* NaLaCo2O5 [P21/m]: r2SCAN density 5.93 g/cm³, energy above competing phases 27 meV/atom, cohesive energy 5.28 eV/atom
* La4Ir9B2 [P-3m1]: r2SCAN+rVV10 shear modulus 85 GPa, Young's modulus 224 GPa
* half-Heusler ZrCoBi: r2SCAN volume 19.7 Å³ per atom
* strontium tetrafluoroberyllate [Cmcm, #63]: r2SCAN volume 13.8 Å³ per atom
* Sr6Mn2TiGe3O18 [Cmmm, #65]: r2SCAN formation energy -2.67 eV per atom
* CuGaAlO3(OH) [Pmn21, #31]: HSE06 calculated band gap 3.47 eV
* Zn3BeSe4 [P-43m, #215]: the study of doping limits (r2SCAN+rVV10, against HSE06's band edges) n-type doping limit below the conduction-band bottom 0.51 eV
* Li2B3C3 [P63/mcm, #193]: PBEsol magnetic moment 0.00 μB per atom
* CsNb2O4(100) slab [Pmm2, #25], slab: large: learned potential, on a structure that it relaxed and DFT didn't adsorption energy of CO by a learned potential, on a structure that it relaxed and DFT didn't -0.15 eV
* magnesium ditantalate [Pbcn, #60]: HSE06 calculated least direct gap 5.89 eV, calculated band gap with spin-orbit coupling 5.78 eV; vs measured: MgTa2O6 (P42/mnm): optical gap = 4.28 eV (at an unstated temperature, from the absorption edge in transmission, on a single crystal), band gap = 4.28 eV (absorption edge in optical transmission)
* Sr2CoVAsO3 [P4/nmm, #129]: r2SCAN bulk modulus 105 GPa
* Ni2GeAs [P-6m2, #187]: LDA magnetic moment 0.00 μB per atom
* TlAsS3 [Immm, #71]: HSE06 calculated least direct gap 2.01 eV
* TaNb3Pt4In3Ga [P-42m, #111]: r2SCAN+rVV10 density 11.73 g/cm³, cohesive energy 5.90 eV/atom
* MnAg5Sb2 [Pmm2, #25]: r2SCAN bulk modulus 75 GPa
* AcInO3 [Imma]: r2SCAN formation energy -2.77 eV per atom
* lithium iron dioxide [Pnma, #62]: r2SCAN+U density 4.42 g/cm³, energy above competing phases 25 meV/atom; vs measured: LiFeO2 (cubic, Fm-3m): density = 4.368 g/cm³ (single crystal)
* SrSnTe2 [Pmn21, #31]: HSE06 calculated band gap 1.18 eV
* CaSn4Te5 [C2/m, #12]: r2SCAN volume 32.6 Å³ per atom
* ScSbO3 [R-3, #148]: r2SCAN electronic permittivity by r2SCAN 3.76
* K3PdH3 [P42/mnm], (101) surface: r2SCAN surface energy 0.24 J/m²
* LiBaMgInSe4 [I-4, #82]: r2SCAN binding energy of a hydrogen-like donor 40.4 meV, orbital radius of a hydrogen-like donor 17.4 Å, static permittivity that screens a point charge 10.3
* CsCl-type ScAl, temperature: 300: r2SCAN share of the heat-carrying phonons' scattering that is by four-phonon collisions at 300 K by the Boltzmann equation in r2SCAN 4.2 %, free path beyond which half of the heat is carried at 300 K by the Boltzmann equation in r2SCAN 12.0 nm
* Cs2Zn3Sn2S8 [C2]: HSE06 calculated least direct gap 2.59 eV, calculated band gap with spin-orbit coupling 2.57 eV
* CoNiGaGe2 [P3m1, #156]: PBEsol formation energy -0.27 eV per atom
* TlYThTe4 [P2/m, #10]: r2SCAN+rVV10 magnetic moment 0.00 μB per atom
* Li4Zn2GaSbS8 [C2]: r2SCAN+rVV10 density 3.08 g/cm³, energy above competing phases 34 meV/atom, cohesive energy 3.51 eV/atom
* Ga2AlGe3As3O18 [P42nm, #102]: r2SCAN+rVV10 electron effective mass 0.30 electron masses
* tantalum oxide tribromide(40-1) slab [C2/m, #12]: r2SCAN+rVV10 surface energy 0.14 J/m²
* V2W3O14 [R-3m, #166]: r2SCAN electronic permittivity by r2SCAN 6.10
* ZnAlPS [Pmn21, #31]: HSE06 calculated least direct gap 3.35 eV
* Cs5Th10Ga24 [Pmm2]: r2SCAN+rVV10 formation energy -0.58 eV per atom